{"compound": "RuNbN2", "space_group": "R-3m", "method": "MACE-MPA-0 (machine-learned potential)", "C44 [GPa]": 76.94, "Hill-averaged Poisson ratio": 0.432, "longitudinal wave velocity of the polycrystalline aggregate [km s⁻¹]": 6.070, "transverse acoustic velocity v_T in polycrystalline form [km s⁻¹]": 2.102, "Debye temperature derived from elastic moduli [K]": 325.7}
{"compound": "Si7Ge", "space_group": "P-43m", "method": "DFT (LDA)", "volume per atom [Å³ per atom]": 19.9}
{"compound": "CaTl2Si2", "space_group": "P4mm", "method": "DFT-PBEsol", "volume per atom [Å³ per atom]": 28.4}
{"compound": "Ni4Al2BiSb", "space_group": "Pm", "system": "+1% uniaxial strain along [001]", "method": "PET-OMat-S (machine-learned potential)", "energy relative to the unstrained structure [meV/atom]": 0.411, "uniaxial stress σ (positive in tension) [GPa]": 0.860}
{"compound": "rubidium tellurite", "space_group": "C2/m", "system": "+2% biaxial strain in the (010) plane", "method": "DFT-PBEsol", "volume per atom [Å³ per atom]": 23.8, "experiment": "unstrained Rb2TeO3 (C2/m): volume = 22.73 Å³/atom (diffraction)"}
{"compound": "ferrous chloride", "system": "freestanding sheet", "method": "DFT-PBE", "magnetic moment [μB/atom]": 1.33}
{"compound": "TiPtS2Se2", "space_group": "P2/m", "method": "PBE+D3(BJ)", "density ρ [g cm⁻³]": 6.521, "mean distance to the closest neighbouring atom [Å]": 2.456, "unit-cell edge length a [Å]": 5.680, "b-axis length [Å]": 3.544, "cell parameter along the c axis [Å]": 5.898, "lattice parameter β (conventional cell) [°]": 94.18}
{"compound": "TaRe2", "space_group": "I4/mmm", "method": "DFT-PBEsol", "C13 [GPa]": 239.8, "C33 [GPa]": 511.8, "C44 [GPa]": 152.2, "Hill-averaged Poisson ratio": 0.310, "longitudinal wave velocity of the polycrystalline aggregate [km s⁻¹]": 5.157, "transverse acoustic velocity v_T in polycrystalline form [km s⁻¹]": 2.708}